DFT results

* Al2Pt4MnV (space group #99): r2SCAN meta-GGA density of states within about 0.4 eV of the Fermi level 0.379 states/eV per atom, largest spin moment on one atom 3.914 μB
* epsilon-dititanium nitride (space group #136), uniaxial strain ε = -3% along [001]: GFN1-xTB (tight binding) volume 12.2 Å³ per atom; vs expt.: unstrained Ti2N (P42/mnm): volume 12.37 Å³/atom (diffraction)
* Os2FeZrB2 (space group #65), magnetic moments in a 120° spiral: DFT-LDA magnetic moment 0.00 μB per atom
* VSe3 (space group #63), pressurized to 1 GPa: rev-vdW-DF2 volume 19.0 Å³ per atom